1. Fe2MnNi4 (Imm2): DFT (PBEsol) (remark: doubtful) net spin moment 0.51 Bohr magnetons per atom
2. U2Pd2Sn (P4/mbm): PBEsol+SOC net spin moment 0.67 Bohr magnetons per atom
3. ErSeI (Pmmn, no. 59): r2SCAN+D3(BJ) (remark: not the ground state) net spin moment 1.00 Bohr magnetons per atom
4. MnFe2Si (P4/mmm, no. 123), FM configuration: r2SCAN-L net spin moment 0.75 Bohr magnetons per atom [experiment: MnFe2Si (L2_1, Fm-3m): saturation moment per atom 0.583 μB]
5. ilmenite-type nickel titanate: vdW-DF-cx net spin moment 0.00 Bohr magnetons per atom [experiment: saturation moment per atom 0.446 μB (in a saturating field, 1.5 K, pulsed-field magnetisation)]
6. PtCo5Al6 (Cmmm), at 4 GPa: r2SCAN meta-GGA net spin moment 0.19 Bohr magnetons per atom
7. Co4PtNi4 (I4/mmm, no. 139), +2.4% [100] uniaxial strain: DFT (PBEsol) net spin moment 1.06 Bohr magnetons per atom
8. ordered MoReS1.5Te2.5 (P3m1, no. 156), at 1 GPa: r2SCAN meta-GGA net spin moment 0.08 Bohr magnetons per atom